Computed values

## rhombohedral Bi4Pb2Sb2Te11 in R-3m
hybrid DFT (HSE06) results
computed E_g: 0.95 eV

## monoclinic CsFHgS in C2/m
hybrid DFT (HSE06) results
average volume per atom: 34.5 Å³/atom

## tetragonal iron molybdenum oxide FeMo2O6 in P42/mnm
DFT (r2SCAN) results
formation enthalpy: -1.96 eV/atom

## tetragonal Y-Zn compound YZn12 in I4/mmm
DFT-PBE results
average volume per atom: 15.7 Å³/atom
measured: volume = 15.73 Å³/atom (diffraction)

## CeY2ScO6 in P-1
r2SCAN+U results
formation enthalpy: -3.90 eV/atom

## cubic magnesium ruthenium antimonide MgRu2Sb in Fm-3m
a learned potential, on a structure that the potential relaxed and DFT didn't results
MLIP-relaxed volume (no DFT relaxation): 15.11 Å³/atom
E_f (MLIP energy and geometry, not DFT-relaxed): -0.263 eV/atom
MLIP energy above competing phases (MLIP-relaxed structure, no DFT relaxation): 13 meV atom⁻¹

## LuOI in P4/nmm
r2SCAN+D3 results
formation enthalpy: -2.94 eV/atom

## CdCl2-type cobaltous chloride
r2SCAN+U results
formation enthalpy: -1.07 eV/atom
measured: formation enthalpy = -311.2 kJ/mol (at 298.15 K, by averaging two published results)

## rhombohedral lead tungsten oxide Pb3WO6 in R3m, spin-unpolarized
DFT (r2SCAN) results
volumetric mass density: 8.55 g/cc
cohesion energy: 5.01 eV/atom

## tetragonal B2CN in P-4m2
DFT (r2SCAN) results
magnetic moment per atom: 0.00 μB/atom

## rhombohedral erbium rhodium silicide Er2Rh3Si in R-3m
DFT (r2SCAN) results
remark: 4f moments left out
magnetic moment per atom: 0.00 μB/atom

## trigonal potassium platinum carbide K2PtC2 in P-3m1
DFT (r2SCAN) results
magnetic moment per atom: 0.00 μB/atom

## RhNbO4 in Cmm2
an optimally tuned hybrid (PBE-based, with a spin-orbit correction) results
computed optimally tuned hybrid-functional separation between the lowest direct gap and the fundamental gap: 0.10 eV

## FeMoO4 in C2/m
DFT (r2SCAN) results
formation enthalpy: -1.91 eV/atom
measured: FeMoO4 (phase not stated): formation enthalpy = -257.5 kcal/mol (298 K)

## rhombohedral BrNbSe in R3m
hybrid DFT (HSE06) results
computed E_g: 1.14 eV

## orthorhombic Y-Ni-In compound YNiIn2 in Cmcm
DFT (r2SCAN) results
magnetic moment per atom: 0.00 μB/atom